Computed values

| Crystal | Space group | System | Functional | Atomic volume [Å3/atom] | experiment |
|---|---|---|---|---|---|
| Ca₂SnO₄ | Pbam | - | vdW-DF3-opt1 | 13.0 | volume 13.02 Å³/atom (diffraction) |
| orthorhombic ZnSiN₂ | - | - | PET-MAD-S 1.6 (machine-learned potential) | 10.3 | - |
| Lu₃ScB₈ | P6/mmm | - | OFR2 | 10.8 | - |
| Hf₂WGa₃ | R-3m | - | mBEEF | 16.6 | - |
| CdZn3SnO6 | R3m | - | DFT (r2SCAN) | 12.6 | - |
| CdPb₃Sn₂S₆ | Pm | - | SevenNet-0 (machine-learned potential) | 25.8 | - |
| ordered Ti₀.₂₅Hf₀.₂₅Zr₀.₅ | P4/mmm | - | HISS+SOC | 22.0 | - |
| Zr₃Pt₃Ge₂C | I-4m2 | - | PBEsol0 | 18.0 | - |
| rock-salt ScP | - | - | DFT (LDA) | 17.6 | volume 18.74 Å³/atom (diffraction) |
| L10 PtMn | - | +0.75% biaxial strain in the (110) plane | optB88-vdW | 14.7 | unstrained PtMn (P4/mmm): volume 14.66 Å³/atom (diffraction) |
| Au2InSnBiSb | P-4m2 | - | OFR2 | 25.6 | - |
| Cd4Br5Cl3 | Pm | - | rVV10 | 28.0 | - |
| AgSbS | C2/m | at 4.5 GPa | DFT (r2SCAN) | 22.0 | - |
| LuSc₃B₈ | P6/mmm | - | r2SCAN+SOC | 10.3 | - |
| ErCoSi | P4/nmm | - | DFT-PBEsol | 16.6 | - |
| Sr₂IrH₅ | I4mm | - | PBEsol+D3(BJ) | 12.9 | - |
| Mg₂C₃ | C2/m | +3.6% uniaxial strain along [001] | DFT (LDA) | 10.6 | - |
| Ti₄In₂CO | P-3m1 | - | r2SCAN+SOC | 14.6 | - |
| Mo2N | R-3m | at 8 GPa | HISS | 11.4 | Mo2N (I41/amd) at ambient pressure: volume 11.76 Å³/atom (diffraction) |
| CSi5 | Cmc21 | - | DFT (r2SCAN) | 17.8 | - |
| Nb₂C | P-3m1 | +2.4% biaxial strain in the (10-10) plane | AM05 | 14.2 | - |
| NaAgAlF₆ | C2 | - | hybrid DFT (HSE06) | 13.7 | - |
| AlB₂P₃ | P3m1 | +1.5% uniaxial strain along [0001] | DFT (LDA) | 14.0 | - |
| Cu₇Si | Fm-3m | +0.5% uniaxial strain along [110] | DFT (r2SCAN) | 11.5 | - |
| LiAsCO | Cmcm | - | rVV10 | 18.2 | - |
| Be2Zn4S2TeSe3 | C2 | - | MACE-MPA-0+D3(BJ) (machine-learned potential) | 20.4 | - |
| KLiPtF₆ | P312 | - | r2SCAN+SOC | 15.4 | - |
| MgHfIrZn | F-43m | - | optPBE-vdW | 16.9 | - |
| CaGeTe2 | P4/mmm | - | DFT-PBEsol | 28.7 | - |
| NbRuNiCu | P-1 | - | r2SCAN+rVV10 | 13.1 | - |
| CdZnSSe | Pmm2 | - | optPBE-vdW | 25.0 | - |
| ordered CoGa₀.₂₅Al₀.₇₅ | Pmmm | - | DFT (r2SCAN) | 11.3 | - |